First-principles data

According to PET-MAD-S 1.6+D3(BJ) (machine-learned potential), greenockite (CdS) has a V/N of 25.0 Å^3/atom. Experimentally, CdS (P63mc) has a volume of 25.12 Å³/atom (diffraction). At the GFN1-xTB (tight binding) level, hexagonal CSi [P6̄m2] shows a V/N of 9.8 Å^3/atom. Measurements on CSi (R3m) find a volume of 10.33 Å³/atom (diffraction). At the MACE-MPA-0 (machine-learned potential) level, RhIrAl2 [P4/mmm] shows a V/N of 13.6 Å^3/atom. At the PET-OMat-S (machine-learned potential) level, MnP-type NiSi [Pnma] shows a V/N of 12.1 Å^3/atom. As measured, it has a volume of 12.09 Å³/atom (diffraction). According to GFN1-xTB (tight binding), B4N3As [P-6m2] (remark: doubtful: it relaxed to a cell whose proportions differ from the given one's by over 8%) has a V/N of 10.5 Å^3/atom. According to PBEsol, rhombohedral LaNaS₂ [R3̄m] (at 4.5 GPa) has a V/N of 22.6 Å^3/atom. At the PET-OMAD-S (machine-learned potential) level, rock-salt YS [Fm-3m] shows a V/N of 20.3 Å^3/atom. Experimentally, YS (Fm-3m) has a volume of 20.65 Å³/atom (diffraction). At the PBEsol level, ZnSnO3 [C2/m] (+1.2% uniaxial strain along [010]) shows a V/N of 12.3 Å^3/atom. According to PET-OMat-S (machine-learned potential), SrCu2O3 [Cmmm] has a V/N of 13.7 Å^3/atom. At the PBEsol level, Sr2HfZrO6 [P4/m] shows a V/N of 13.6 Å^3/atom. At the PET-MAD-S 1.6+D3(BJ) (machine-learned potential) level, CdCl2-type Cl₂Mg shows a V/N of 22.1 Å^3/atom. Experiment gives it a volume of 21.88 Å³/atom (diffraction). At the PET-MAD-S 1.6 (machine-learned potential) level, Au4NF [P-43m] shows a V/N of 18.7 Å^3/atom. At the PBE level, orthorhombic AgCuO [Cmme] shows a V/N of 15.8 Å^3/atom. At the PBE level, CsCl-type AlIr (at 2 GPa) shows a V/N of 13.6 Å^3/atom. According to PBE, tetragonal BaCu₃Ga₄ [P4/mmm] has a V/N of 19.4 Å^3/atom. According to PBE, rhombohedral AlGaO₃ [R32] has a V/N of 9.5 Å^3/atom. At the PBEsol level, tetragonal ordered ZnS₀.₈Te₀.₂ [I4̄m2] shows a V/N of 20.8 Å^3/atom. At the PBEsol level, monoclinic ordered Sn₀.₅Si₀.₅O₂ [P2₁] (+2.4% uniaxial strain along [100]) shows a V/N of 14.9 Å^3/atom. According to PW91, Co2MoVP4 [P-6m2] has a V/N of 13.2 Å^3/atom. According to PBEsol, hexagonal AlBaSi [P6̄m2] has a V/N of 26.9 Å^3/atom. According to PBE, Hf3Nb5C2N6 [Amm2] (+1% biaxial strain in the (001) plane) has a V/N of 11.5 Å^3/atom. At the EAM (force field) level, Mo3Al [Fm-3m] shows a V/N of 16.3 Å^3/atom. At the PBE+D3(BJ) level, monoclinic In₃SSeTe [Cm] shows a V/N of 30.7 Å^3/atom. According to rVV10, orthorhombic GeS has a V/N of 22.2 Å^3/atom. In experiments on GeS (Pnma), the volume is 20.48 Å³/atom (diffraction).